Crystal & Space group & System & lab value & Functional & Remark & Result \\
\hline
Sc6Se2S3 & No. 12 & (010) face, film thickness 16.4 Å & - & LDA & doubtful: it includes the strain energy of another functional's geometry & surface energy γ 1.33 J m-2 \\
magnesium copper vanadium oxide MgCuVO4 & No. 63 & O-site P (P_O) (4-fold site), 1/16 substitution & - & HSE & - & a 5.903 angstrom; cell parameter along the b axis 8.657 angstrom; lattice parameter c 6.385 angstrom; d_avg (doped site to nearest atom) 2.178 angstrom; change in average atomic volume 5.147 % \\
zircon-type hafnium(IV) silicate & - & - & volume = 10.73 Å³/atom (diffraction) & MACE-MPA-0 (machine-learned potential) & - & V/N 11.0 Å³ per atom \\
Ge2Si5C & No. 8 & (010) face, film thickness 7.3 Å & - & r²SCAN & - & surface energy γ 1.03 J m-2 \\